First-principles data

rhombohedral GeSiAs$_2$ (R3m), temperature: 300 | r²SCAN+D4 | lattice thermal conductivity in its best direction at 300 K by the Boltzmann equation in r2SCAN 57.21 W/(m K) | mean lattice thermal conductivity with one isotope of each element at 300 K by the Boltzmann equation in r2SCAN 40.89 W/(m K) | share of the heat-carrying phonons' scattering that is by four-phonon collisions at 300 K by the Boltzmann equation in r2SCAN 7.3 % | free path beyond which half of the heat is carried at 300 K by the Boltzmann equation in r2SCAN 209.6 nm | lattice thermal conductivity along a at 300 K by the Boltzmann equation in r2SCAN 57.21 W/(m K) | lattice thermal conductivity along b at 300 K by the Boltzmann equation in r2SCAN 57.21 W/(m K)
rhombohedral IrAsS (R3m), temperature: 300 | r²SCAN+D4 | lattice thermal conductivity in its best direction at 300 K by the Boltzmann equation in r2SCAN 62.05 W/(m K) | mean lattice thermal conductivity with one isotope of each element at 300 K by the Boltzmann equation in r2SCAN 53.74 W/(m K) | share of the heat-carrying phonons' scattering that is by four-phonon collisions at 300 K by the Boltzmann equation in r2SCAN 2.9 % | free path beyond which half of the heat is carried at 300 K by the Boltzmann equation in r2SCAN 211.7 nm | lattice thermal conductivity along a at 300 K by the Boltzmann equation in r2SCAN 62.05 W/(m K) | lattice thermal conductivity along b at 300 K by the Boltzmann equation in r2SCAN 62.05 W/(m K)
LiBO2 (I-42d), temperature: 300 | DFT (r2SCAN) | lattice thermal conductivity in its best direction at 300 K by the Boltzmann equation in r2SCAN 37.85 W/(m K) | mean lattice thermal conductivity with one isotope of each element at 300 K by the Boltzmann equation in r2SCAN 36.49 W/(m K) | share of the heat-carrying phonons' scattering that is by four-phonon collisions at 300 K by the Boltzmann equation in r2SCAN 4.0 % | free path beyond which half of the heat is carried at 300 K by the Boltzmann equation in r2SCAN 72.3 nm | lattice thermal conductivity along a at 300 K by the Boltzmann equation in r2SCAN 34.03 W/(m K) | lattice thermal conductivity along b at 300 K by the Boltzmann equation in r2SCAN 34.03 W/(m K)
trigonal GeSi$_9$C$_{10}$ (P3m1), temperature: 300 | DFT (r2SCAN) | lattice thermal conductivity in its best direction at 300 K by the Boltzmann equation in r2SCAN 276.47 W/(m K) | mean lattice thermal conductivity with one isotope of each element at 300 K by the Boltzmann equation in r2SCAN 275.31 W/(m K) | share of the heat-carrying phonons' scattering that is by four-phonon collisions at 300 K by the Boltzmann equation in r2SCAN 1.0 % | free path beyond which half of the heat is carried at 300 K by the Boltzmann equation in r2SCAN 420.2 nm | lattice thermal conductivity along a at 300 K by the Boltzmann equation in r2SCAN 276.47 W/(m K) | lattice thermal conductivity along b at 300 K by the Boltzmann equation in r2SCAN 276.47 W/(m K)
tetragonal Cd$_4$SnAs$_2$Se$_3$ (I$\bar{4}$m2), temperature: 300 | DFT (r2SCAN) | lattice thermal conductivity in its best direction at 300 K by the Boltzmann equation in r2SCAN 5.87 W/(m K) | mean lattice thermal conductivity with one isotope of each element at 300 K by the Boltzmann equation in r2SCAN 5.41 W/(m K) | share of the heat-carrying phonons' scattering that is by four-phonon collisions in r2SCAN at 300 K 31 % | free path beyond which half of the heat is carried at 300 K by the Boltzmann equation in r2SCAN 142.3 nm | lattice thermal conductivity along a at 300 K by the Boltzmann equation in r2SCAN 5.87 W/(m K) | lattice thermal conductivity along b at 300 K by the Boltzmann equation in r2SCAN 5.87 W/(m K)
tetragonal BeGa$_2$O$_4$ (I$\bar{4}$2d), temperature: 300 | DFT (r2SCAN) | lattice thermal conductivity in its best direction at 300 K by the Boltzmann equation in r2SCAN 25.59 W/(m K) | mean lattice thermal conductivity with one isotope of each element at 300 K by the Boltzmann equation in r2SCAN 24.96 W/(m K) | share of the heat-carrying phonons' scattering that is by four-phonon collisions at 300 K by the Boltzmann equation in r2SCAN 3.2 % | free path beyond which half of the heat is carried at 300 K by the Boltzmann equation in r2SCAN 91.5 nm | lattice thermal conductivity along a at 300 K by the Boltzmann equation in r2SCAN 23.98 W/(m K) | lattice thermal conductivity along b at 300 K by the Boltzmann equation in r2SCAN 23.98 W/(m K)
rhombohedral Ba$_2$Zr$_7$O$_{16}$ (R$\bar{3}$) | DFT (r2SCAN) | lattice thermal conductivity in its best direction at 300 K by the Boltzmann equation in r2SCAN 5.93 W/(m K)
CdSb-type ZnAs, temperature: 300 | r²SCAN+rVV10 | lattice thermal conductivity in its best direction at 300 K by the Boltzmann equation in r2SCAN 3.94 W/(m K) | mean lattice thermal conductivity with one isotope of each element at 300 K by the Boltzmann equation in r2SCAN 3.65 W/(m K) | share of the heat-carrying phonons' scattering that is by four-phonon collisions at 300 K by the Boltzmann equation in r2SCAN 8.0 % | free path beyond which half of the heat is carried at 300 K by the Boltzmann equation in r2SCAN 102.5 nm | lattice thermal conductivity along a at 300 K by the Boltzmann equation in r2SCAN 3.19 W/(m K) | lattice thermal conductivity along b at 300 K by the Boltzmann equation in r2SCAN 3.76 W/(m K); vs experiment: thermal conductivity 2 W/(m K) (295 K, total conductivity measured at 2-400 K)